DFT results

Within PET-OMat-S (machine-learned potential), W2MoReSe8 (space group Pm) (remark: doubtful: it includes the strain energy of another functional's geometry) is found to have a formation energy from the elements of -0.43 eV atom⁻¹.

Within DFT-r2SCAN, TaTi3Si8 (space group Pmm2) is found to have a DOS within ~0.4 eV of E<sub>F</sub> of 0.301 states/eV per atom.

Within DFT-r2SCAN, cubic perovskite KSnI<sub>3</sub> (space group Pm-3m, #221) (at p = 4 GPa) (remark: doubtful: the k-mesh, or the interpolation on it, may be too coarse; without LO-TO splitting) is found to have a highest phonon wavenumber at q = 0 (without LO–TO splitting) of 117 1/cm.

Within r2SCAN+SOC, Nb (space group Im-3m, #229) (ε<sub>biax</sub> = +0.75% in the (001) plane) is found to have a DOS within ~0.2 eV of E<sub>F</sub> of 1.455 states/eV per atom, a mean Fermi velocity ⟨v<sub>F</sub>⟩ of 5.748 10⁵ m/s, a strain-induced change in total energy of 1.363 meV atom⁻¹ and a mean in-plane stress σ<sub>∥</sub> (positive = tensile) of 1.508 GPa.

Within DFT-r2SCAN, MgLa<sub>2</sub>WO<sub>6</sub> (magnesium lanthanum tungsten oxide) (space group R-3, #148) (ε<sub>biax</sub> = +3.6% in the (11-20) plane) is found to have a strain-induced change in total energy of 22.64 meV atom⁻¹ and a mean in-plane stress σ<sub>∥</sub> (positive = tensile) of 4.042 GPa.

Within DFT-r2SCAN, rutile NbO<sub>2</sub> is found to have a cell volume per atom of 11.8 A^3/atom. In experiments on NbO2 (I41/a), the volume is 11.69 Å³/atom (diffraction).

Within MACE-MPA-0 (machine-learned potential), Ga<sub>6</sub>N<sub>5</sub>P (space group Cm, #8) (+4.5% strain along [010], no Poisson relaxation) is found to have a strain-induced change in total energy of 15.77 meV atom⁻¹ and a uniaxial stress (tension positive) of 8.180 GPa.

ZrSi<sub>5</sub>N<sub>8</sub> (space group Pm, #6) (under biaxial strain of -2.4% in the (100) plane, other dimensions fixed) was studied in HSE06@PBE, where its computed bandgap energy equals 4.09 eV.